Ni3GeSi2 in Pm, No. 6, ε_[001] = +1%, uniaxial
functional: SevenNet-0 (machine-learned potential)
volume: 12 Å³ per atom

tetragonal WO3 in P4/nmm, No. 129, biaxial ε_∥ = -1%, (001) plane
functional: SevenNet-0 (machine-learned potential)
lowest optical phonon at the zone centre (negative if imaginary): -92.80 cm⁻¹

TaNb2WC2 in P3m1, No. 156, biaxial ε_∥ = -2%, (0001) plane
functional: GGA-PBE
lattice constant a: 3.055 Å
lattice constant c: 19.78 Å
density: 11.94 g/cm³
mean distance to the nearest neighbour: 2.156 Å
shortest distance from W to its first shell of neighbours: 2.124 Å
longest distance from W to its first shell of neighbours: 2.125 Å

Sr2AlTaO6 in P4/mmm, No. 123, biaxial ε_∥ = +1.5%, (001) plane
functional: r²SCAN
remark: doubtful
hole mass (harmonic mean over directions): 1.292 m_e

NaBiTi2O6 in R3, No. 146, ε_[0001] = +0.8%, uniaxial
functional: GGA-PBEsol
remark: without LO-TO splitting
highest zone-center phonon: 798 cm⁻¹

ZrMn6Al3As3 in P-6m2, No. 187, biaxial ε_∥ = +1.5%, (0001) plane
functional: GGA-PBEsol
strain normal to the (0001) plane: -0.521 %

B1 HfN
functional: GGA-PBEsol
elastic constant C44: 125.9 GPa
Poisson's ratio (Hill average): 0.254
longitudinal speed of sound in a polycrystal: 6.085 km/s
transverse speed of sound in a polycrystal: 3.493 km/s
elastic Debye temperature: 513.7 K
measured: C44 = 150 GPa (rock salt), Poisson's ratio = 0.25 (cubic), Debye temperature = 421 K (B1, calorimetric, computed per mole of metal atoms only, low-temperature specific heat)

Ga5InP6 in P3m1, No. 156
functional: PET-MAD-S 1.6 (machine-learned potential)
shear modulus (Hill average): 45.31 GPa
Young's modulus (Hill average): 113.2 GPa
elastic constant C11: 142.7 GPa
elastic constant C12: 45.18 GPa
elastic constant C13: 35.67 GPa
elastic constant C33: 160.0 GPa

TaGe2Sb in R3m, No. 160, biaxial ε_∥ = +3%, (0001) plane
functional: r²SCAN
density of states within about 0.2 eV of the Fermi level: 0.535 states/eV per atom
mean Fermi velocity: 3.440 10⁵ m/s
energy relative to the unstrained cell: 14.83 meV/atom
mean in-plane stress, positive in tension: 3.602 GPa

MoTe2, 2D slab
functional: DFT-LDA
computed band gap: 1.2 eV

HgInNiO4 in Imma
functional: PBE+U
magnetic moment: 0.1 μB per atom

RuCo3Si8 in R-3m
functional: r²SCAN
volume: 13 Å³ per atom

Ga4P2AsSb in Amm2, No. 38
functional: r²SCAN
bulk modulus: 72 GPa

Mg2CdZnO4 in P4mm, No. 99
functional: MACE-MPA-0 (machine-learned potential)
remark: without LO-TO splitting
highest zone-center phonon: 531 cm⁻¹

HfZrS3Se, 2D slab
functional: HSE
ionization energy: 6.4 eV

ZrPtSi in F-43m
functional: HSE03
computed band gap: 1.6 eV

CdZnSSe in P3m1
functional: GGA-PBEsol
lattice constant a: 4.009 Å
lattice constant c: 6.716 Å
density: 5.130 g/cm³
mean distance to the nearest neighbour: 2.438 Å
shortest distance from Cd to its first shell of neighbours: 2.503 Å
longest distance from Cd to its first shell of neighbours: 2.572 Å

Hf2ZrGe3N8 in P1
functional: HSE06@PBE
computed smallest direct gap: 3.511 eV

Sc2InAlO6 in P-6m2, at 16 GPa
functional: HSE
computed smallest direct gap: 5.057 eV

AuCo2Sn in P-6m2, No. 187
functional: SevenNet-l3i5 (machine-learned potential)
lowest optical phonon at the zone centre (negative if imaginary): 89.83 cm⁻¹

EuSrGd4O8 in Pmc21, No. 26
functional: PBE+U
lattice constant a: 3.491 Å
lattice constant b: 12.17 Å
lattice constant c: 10.25 Å

In in Cmme, No. 67, at a pressure of 1 GPa
functional: GGA-PBE
volume: 27 Å³ per atom
measured: In (I4/mmm) at ambient pressure: volume = 25.49 Å³/atom (diffraction)

TiO2 in Fd-3m, No. 227
functional: GFN1-xTB (tight binding)
volume: 21 Å³ per atom
measured: TiO2 (P42/mnm): volume = 10.39 Å³/atom (diffraction)

In4AlGa3N7Sb in Pm, No. 6
functional: GGA-PBE
volume: 15 Å³ per atom

TeCrO6 in Amm2, No. 38
functional: rev-vdW-DF2
density of states within about 0.2 eV of the Fermi level: 0.223 states/eV per atom

Li6MnCl8 in Fm-3m, No. 225
functional: PW91+U
largest spin moment on one atom: 4.606 μB

CuZnSn4O10 in Amm2, No. 38
functional: PBEsol+U
electron effective mass: 0.23 electron masses

La2Y2Lu2O9 in P3m1, +2.4% uniaxial strain along [0001]
functional: GGA-PBE
electron effective mass: 1.94 electron masses

NbMoSe3Te in P3m1, -0.8% biaxial strain in the (0001) plane
functional: DFT-LDA
density of states within about 0.2 eV of the Fermi level: 0.724 states/eV per atom
energy relative to the unstrained cell: 1.888 meV/atom
mean in-plane stress, positive in tension: -1.477 GPa

SnIn in C2/m, No. 12
functional: PBE+D3(BJ)
density of states within about 0.2 eV of the Fermi level: 0.476 states/eV per atom
mean Fermi velocity: 13.00 10⁵ m/s

W2SSe3 in P-3m1, No. 164, P-3m1-ordered, unlike-pair fraction 20%
functional: LDA (VWN)
remark: doubtful: it includes the strain energy of another functional's geometry
energy relative to the P3m1 order: 0.931 meV/atom

YFe9Sn4 in I4/mcm
functional: GGA-PBE
lattice constant a: 8.563 Å
lattice constant c: 12.21 Å